Q: What does MACE-MPA-0 (machine-learned potential) give for Fe2Co4SbSi in R-3m?
A: The volume is 12.1 Å³ per atom.

Task: estimate the EAM (force field) result for Ta in Im-3m (at 3 GPa).
Answer: volume 17.7 Å³ per atom
As measured, Ta (Im-3m) at ambient pressure has a volume of 18.06 Å³/atom (diffraction).

Q: What does PBE give for hafnium titanate in I-4m2, tetragonal (+2% axial strain in the [001] direction)?
A: The volume is 13.0 Å³ per atom.

Task: estimate the rev-vdW-DF2 result for CrNbS2Se2 in P2/m, monoclinic.
Answer: volume 19.5 Å³ per atom